r2SCAN+D4 gives RaCaBr4 in No. 12 a largest normal-mode wavenumber at the simulation cell's Brillouin-zone center of 174.0 1/cm.

rSCAN predicts that MoP in No. 187 (+1.2% [11-20]/[0001] shear strain) has an electronic density of states near the Fermi level (within about 0.2 eV) of 0.383 states/eV per atom and a Fermi velocity averaged over the Fermi surface of 6.313 10⁵ m/s.

AM05 predicts that MgHfNi2 in No. 225 has a second-order elastic constant C44 of 72.74 GPa, a ν (Hill average) of 0.312, an isotropic aggregate V_P of 4.833 km s⁻¹, a polycrystalline transverse sound velocity of 2.524 km s⁻¹ and a Debye temperature from elastic constants of 345.3 K.

PBEsol predicts that zincblende HgTe (pressure: 1 GPa) has a VRH shear modulus G of 13.91 GPa, an aggregate Young's modulus Y (VRH) of 37.98 GPa, a second-order elastic constant C11 of 57.24 GPa, a second-order elastic constant C12 of 41.92 GPa, a second-order elastic constant C44 of 20.72 GPa and a ν (Hill average) of 0.365. Measurements on HgTe (F-43m) at ambient pressure find a shear modulus of 14.7 GPa, a Young's modulus of 39.4 GPa (290 K, Hill average from single-crystal stiffnesses), a C44 of 22.2 GPa and a Poisson's ratio of 0.344 (isotropic average of measured elastic constants). Measurements on HgTe (zincblende, F-43m) at ambient pressure find a C11 of 54.8 GPa (290 K) and a C12 of 38.1 GPa (290 K).

SG4 gives Ba2Zn2GePb in Amm2 a calculated band gap of 0.00 eV.

MACE-MPA-0 (machine-learned potential) gives AgTlSSe in No. 24 (remark: without LO-TO splitting) a highest Γ-point phonon frequency of 241 1/cm.

rVV10 gives CdI2-type NiTe2 (remark: without LO-TO splitting) a highest Γ-point phonon frequency of 204 1/cm.

HSE06 predicts that RbBaAs in No. 129 (lattice parameters set to RbBaSb values) has a calculated min. direct gap of 1.055 eV.

HSE06 gives Ca3Se2Te in No. 164 a Debye temperature from elastic constants of 303.2 K.

r2SCAN gives LaTaAs2 in No. 166 a calculated band gap of 0.00 eV.

LDA gives CsNa2As in R3m an atomic volume of 33.9 Å3/atom.

PBEsol predicts that H4PbNCl3 in No. 146 (pressure: 12 GPa) has an atomic volume of 13.7 Å3/atom.

PBEsol predicts that InAuSb2 in No. 25 (remark: doubtful: the cells may differ in a second way, such as a distortion that only some of them made, so their differences needn't come from the stated change; without LO-TO splitting) has a highest Γ-point phonon frequency of 147 1/cm.

r2SCAN gives ordered In0.6Ga0.4P0.4Sb0.6 in No. 5 ((010) plane strained biaxially by +0.8%) an atomic volume of 28.8 Å3/atom.

PBEsol gives TaMoC2 in P-6 a lowest ω_opt(Γ) (< 0 if imaginary) of 100.6 1/cm, an e-ph resistivity at 300 K (I ∥ ab) of 74.75 micro-ohm cm, a c-axis ρ_e-ph at 300 K of 80.65 micro-ohm cm, an EPC constant λ of 0.813 and a mean free path of electrons at 300 K of 2.727 nm.

PBEsol gives Ba2Rh2Zn in Immm a bulk resistivity at room temperature of 26.5 micro-ohm cm.

HSE12 gives MoB in No. 141 ((100) plane strained biaxially by +1.6%) an atomic volume of 10.3 Å3/atom. Experiment gives unstrained MoB (I41/amd) a volume of 10.23 Å³/atom (diffraction).

PBEsol predicts that Rb2CaMgSb2 in No. 115 has a bulk modulus B_0 of 21 GPa.

PBEsol gives Ag2ZnIn2Se4S in No. 8 a lowest ω_opt(Γ) (< 0 if imaginary) of 24.66 1/cm.

MACE-MPA-0 (machine-learned potential) predicts that MnIrO3 in R-3 (remark: not the ground state) has an atomic volume of 11.8 Å3/atom.

HSE06 predicts that Co4Sb3AsS4 in No. 1 has a largest normal-mode wavenumber at the simulation cell's Brillouin-zone center of 396.2 1/cm and an energy relative to the composition-weighted average of CoAsS and CoSbS in their Pca21 forms of 18.21 meV/atom.

rVV10 gives PdO2 in R-3m a second-order elastic constant C33 of 58.70 GPa, a second-order elastic constant C44 of 12.83 GPa and a ν (Hill average) of 0.282.

HSE06 gives In2B5N4As3 in No. 8 a ΔE_f of -0.02 eV per atom.

PBEsol gives BaAl3Si in No. 107 a ΔE_f of -0.28 eV per atom.